| crystal | space group | experiment | functional | remark | result |
|---|---|---|---|---|---|
| HfRh intermetallic | Pmma, no. 51 | HfRh (Pm-3m): volume = 16.80 Å³/atom (diffraction) | SOGGA | - | volume 16.7 Å3/atom |
| Sc4TiAsTe2 | P2/m | - | GGA-PBEsol | not the ground state | polycrystalline longitudinal elastic wave velocity v_l 4.344 km/s; polycrystalline transverse sound velocity 2.201 km/s; Θ_D (elastic) 259.0 K |
| Au2Sn intermetallic | Fm-3m, no. 225 | - | AM05 | - | volume 21.7 Å3/atom |
| In6PBi2Sb3 | Cm, no. 8 | - | r²SCAN | - | shortest center-to-vertex distance in the Sb coordination polyhedron 2.811 angstrom; longest Sb–neighbour distance in the first coordination sphere 2.912 angstrom |